Task: estimate the DFT-LDA result for a sheet of HfTe2 (space group P-3m1) (1 layer).
Answer: electron work function 4.91 eV

Q: What does DFT-LDA give for orthorhombic Ag1 Li1 S1(100) (space group Cmcm, no. 63) (6.8 Å thin film)?
A: The valence band maximum below the vacuum level is 5.17 eV.

Task: estimate the GGA-PBE result for the neutral V_Al defect (site 2 of 2) in triclinic Al2 Ga3 In1 P6 (space group P1, no. 1) (24-atom host supercell, chemical potentials taken from the elemental phases).
Answer: energy of formation 4.55 eV

Q: What does DFT-LDA give for Ti3CN2 (space group P-3m1)?
A: The density of states within about 0.2 eV of the Fermi energy is 0.397 states/eV per atom.

Task: estimate the GGA-PBEsol result for L12 AlFe3.
Answer: formation energy per atom -0.18 eV/atom
As measured, AlFe3 (Fm-3m) has a formation enthalpy of -78 kJ/mol (assessed experimental data).

Q: What does GGA-PBE give for orthorhombic Au1 Sb2 Sn2(100) (space group Aea2, no. 41) (13.1 Å thin film)?
A: The electron work function is 4.06 eV.

Task: estimate the GGA-PBEsol result for the (100) surface of TiSi (space group Cmmm) (9.0 Å film).
Answer: density of states within about 0.2 eV of the Fermi energy 0.767 states/eV per atom

Task: estimate the HSE06@PBE result for a slab model of the (100) surface of Ga2O3 (gallium(III) oxide) (thickness ≈ 12 Å, Al substituted for the outermost Ga).
Answer: calculated band-gap energy 4.33 eV

Task: estimate the BLYP result for orthorhombic Ge1 Sc2 Se1 Te3(010) (space group Imm2, no. 44) (8.8 Å thin film) (remark: doubtful: it includes the strain energy of another functional's geometry).
Answer: surface energy γ 0.14 J m⁻²

Q: What does GGA-PBEsol give for orthorhombic Al3 Co1 Ni2 (space group Cmmm, no. 65)?
A: The calculated band-gap energy is 0.00 eV.

Q: What does PBE+D3(BJ) give for a two-dimensional (2D) nanosheet of CdCl2-type cadmium bromide (1-layer-thick film)?
A: The conduction band minimum below the vacuum level is 3.91 eV.

Task: estimate the DFT-LDA result for B1 lead telluride(001) (12.9 Å thin film).
Answer: conduction band minimum below the vacuum level 3.74 eV
In the lab, PbTe (Fm-3m) shows an electron affinity of 4.6 eV (photoemission).